sulvanite Cu3VS4 | r2SCAN+D3(BJ)-ATM | atomic volume: 19.0 Å³/atom [experimental value: volume 19.59 Å³/atom (diffraction)]
tetragonal MnCoNi [No. 107] | MACE-MPA-0 (machine-learned potential) | C44: 126.8 GPa | polycrystalline Poisson's ratio ν (Hill average): 0.187 | longitudinal wave speed c_L in a polycrystal: 5.079 km/s | transverse elastic wave velocity in the polycrystal: 3.151 km/s | Debye temperature (elastic): 461.9 K
rhombohedral Mn3TeO6 [No. 146] | RPBE (remark: doubtful: it includes the strain energy of another functional's geometry) | formation energy from the elements: -1.05 eV per atom
Mn2CoAgSb2 [R3m], -3% uniaxial strain along [11-20] | DFT-PBE | strain averaged over the two transverse directions: 1.202 %